DFT results

- Mn6Ca3S2I16 (space group C2/m, #12), closely spaced impurity pair: DFT (LDA) (remark: doubtful) calculated largest gap near EF 0.330 eV
- rhombohedral barium titanium oxide, Ru incorporated on the Ti sublattice (Ru_Ti), 1 in every 9 substituted: DFT-HSE06 (remark: doubtful) calculated largest gap near EF 1.634 eV; vs experiment: BaTiO3 (P4mm): band gap = 3.3 eV (n-type)
- Sc₄Sr₃O₉ (space group No. 146), mercury on the scandium site (site 2 of 4), 1 in 8: AM05 calculated largest gap near EF 2.605 eV, calculated HOMO-LUMO energy gap ΔEHL 0.000 eV
- MoW3S2Se6 (space group P-6m2, #187), I incorporated on the S sublattice (I_S), 1 in every 6 substituted: HSE06+D3(BJ) calculated largest gap near EF 0.829 eV, calculated HOMO-LUMO energy gap ΔEHL 0.000 eV
- CdBeSe2 (space group Pna21, #33), I incorporated on the Se sublattice (I_Se) (site 1 of 2), 1 in every 16 substituted: DFT-HSE06 (remark: doubtful: a missing or small moment may come from starting with too little spin, or none) calculated largest gap near EF 2.501 eV, calculated HOMO-LUMO energy gap ΔEHL 0.000 eV
- kesterite-type CZGS: MS2 calculated largest gap near EF 0.947 eV, calculated HOMO-LUMO energy gap ΔEHL 0.947 eV; vs experiment: band gap = 2.25 eV (single crystal, spectroscopic ellipsometry at room temperature)
- GaBNP, In incorporated on the Ga sublattice (In_Ga) in a sheet, 1 in every 8 substituted: DFT-HSE06 calculated largest gap near EF 2.256 eV, calculated HOMO-LUMO energy gap ΔEHL 2.256 eV
- AlGa5P2As4 (space group P3m1, #156): DFT-HSE06 calculated largest gap near EF 1.562 eV, calculated HOMO-LUMO energy gap ΔEHL 1.562 eV
- Sr2TeBr2 (space group P-3m1), neutral Br vacancy, 30-atom cell: HSE06+D3(BJ) calculated largest gap near EF 2.494 eV, calculated HOMO-LUMO energy gap ΔEHL 0.972 eV, total spin moment per cell 1 μ_B, largest atomic spin magnetic moment 0.036 μ_B
- GaAl3N4 (space group I-42m), neutral Al vacancy (site 1 of 2), 40-atom cell: DFT-HSE06 calculated largest gap near EF 2.339 eV, calculated HOMO-LUMO energy gap ΔEHL 1.358 eV, total spin moment per cell 3 μ_B, largest atomic spin magnetic moment 0.544 μ_B; vs experiment: GaAl3N4 (alloy, P63mc): band gap = 5.2 eV (film, doped, 295 K, photoluminescence)
- W2AgErO8 (space group C2/m, #12): revPBE0 (remark: doubtful) calculated largest gap near EF 5.211 eV
- Sr3GeSe4 (space group Pmn21, #31), neutral vacancy on the Ge sublattice (V_Ge), periodic cell with 32 atoms: DFT-r2SCAN (remark: doubtful: the cell, or its vacuum, may be too small for this result) calculated largest gap near EF 1.092 eV, calculated HOMO-LUMO energy gap ΔEHL 0.584 eV
- Zn5CdS3Se3 (space group Cm, #8), neutral antisite S on the Se sublattice (S_Se) (site 3 of 3), periodic cell with 36 atoms: DFT-PBEsol calculated largest gap near EF 1.384 eV, calculated HOMO-LUMO energy gap ΔEHL 1.384 eV
- hexagonal YGaO3 (space group P63cm), Sr substituting for Y (site 1 of 2), 1 in 6: DFT (LDA) calculated largest gap near EF 2.596 eV, calculated HOMO-LUMO energy gap ΔEHL 0.000 eV
- GaInAsSb (space group I212121, #24): DFT-HSE06 calculated largest gap near EF 0.469 eV, calculated HOMO-LUMO energy gap ΔEHL 0.469 eV
- tilasite (MgCaAsO4F), P incorporated on the O sublattice (P_O) (3-fold site), with 12.5% phosphorus: DFT (LDA) calculated largest gap near EF 1.889 eV, calculated HOMO-LUMO energy gap ΔEHL 0.044 eV